Computed values

When Mg3CdO4 in R-3m is calculated with r2SCAN meta-GGA, the density is 5.067 g/cm^3, the average nearest-neighbor distance ⟨dNN⟩ is 2.141 Å, the lattice parameter a is 3.049 Å, the cell length c is 30.45 Å and the mean Cd-site bond distance (CN = 6) is 2.328 Å.
When CaZn4SeTe4 in Imm2 is calculated with r2SCAN meta-GGA, the density is 4.944 g/cm^3, the average nearest-neighbor distance ⟨dNN⟩ is 2.648 Å, the lattice parameter a is 4.339 Å, the unit-cell parameter b is 4.344 Å, the cell length c is 31.75 Å and the mean Ca-site bond distance (CN = 4) is 3.016 Å.
When Re3S3Se2Te in Cm is calculated with r²SCAN+D3(BJ), the density is 8.710 g/cm^3, the average nearest-neighbor distance ⟨dNN⟩ is 2.439 Å, the lattice parameter a is 17.32 Å, the unit-cell parameter b is 3.219 Å, the cell length c is 6.662 Å and the lattice parameter β (conventional cell) is 105.2 degrees.
We ran r2SCAN meta-GGA on In2Al2PAs3 in P-4m2 and found that its density is 4.501 g/cm^3, its average nearest-neighbor distance ⟨dNN⟩ is 2.500 Å, its lattice parameter a is 4.125 Å, its cell length c is 11.69 Å and its mean As-site bond distance (CN = 4) is 2.523 Å.
When HfFe4Pd in F-43m is calculated with r2SCAN meta-GGA, the density is 10.28 g/cm^3, the average nearest-neighbor distance ⟨dNN⟩ is 2.578 Å, the lattice parameter a is 6.899 Å and the mean Hf-site bond distance (CN = 16) is 2.892 Å.
When Mg2BeHg3Se3Te3 in Cm is calculated with HSE06 hybrid DFT, the density is 6.105 g/cm^3, the average nearest-neighbor distance ⟨dNN⟩ is 2.563 Å, the lattice parameter a is 7.514 Å, the unit-cell parameter b is 13.05 Å, the cell length c is 7.527 Å and the lattice parameter β (conventional cell) is 109.4 degrees.
When HfReSi in P-62m is calculated with r2SCAN meta-GGA, the density is 13.89 g/cm^3, the average nearest-neighbor distance ⟨dNN⟩ is 2.574 Å, the lattice parameter a is 6.935 Å, the cell length c is 3.383 Å and the mean Hf-site bond distance (CN = 11) is 2.849 Å. In the lab, it shows a = 6.924, c = 3.389 Å (X-ray powder diffraction).
When Gd2Co2Si5Ge in Amm2 is calculated with DFT (PBEsol), the density is 6.849 g/cm^3, the average nearest-neighbor distance ⟨dNN⟩ is 2.364 Å, the lattice parameter a is 5.735 Å, the unit-cell parameter b is 5.728 Å, the cell length c is 9.528 Å and the ⟨dNN⟩ for Si is 2.215 Å.
We ran HSE06 hybrid DFT on Sc5Ga3N8 in Immm and found that its density is 5.312 g/cm^3, its average nearest-neighbor distance ⟨dNN⟩ is 2.145 Å, its lattice parameter a is 4.420 Å, its unit-cell parameter b is 4.443 Å, its cell length c is 17.38 Å and its mean Ga-site bond distance (CN = 6) is 2.188 Å.
We ran r2SCAN meta-GGA on cubic cadmium sulfide in F-43m (+1% uniaxial strain along [001]) and found that its density is 4.706 g/cm^3, its average nearest-neighbor distance ⟨dNN⟩ is 2.549 Å, its min. Cd–1NN distance is 2.549 Å, its maximum distance from Cd to its first-shell neighbors is 2.549 Å and its average transverse strain is -0.431 %. As measured, unstrained CdS (cubic, F-43m) has a density of 4.82 g/cm³.
We ran HSE06 hybrid DFT on CsRb2Ir3O6 in Cm and found that its density is 9.453 g/cm^3, its average nearest-neighbor distance ⟨dNN⟩ is 2.260 Å, its lattice parameter a is 5.690 Å, its unit-cell parameter b is 9.856 Å, its cell length c is 6.405 Å and its lattice parameter β (conventional cell) is 107.2 degrees.
We ran r2SCAN meta-GGA on Mg3BeH4F4 in C2 and found that its density is 1.225 g/cm^3, its average nearest-neighbor distance ⟨dNN⟩ is 1.681 Å, its lattice parameter a is 7.562 Å, its unit-cell parameter b is 7.645 Å, its cell length c is 7.601 Å and its lattice parameter β (conventional cell) is 92.26 degrees.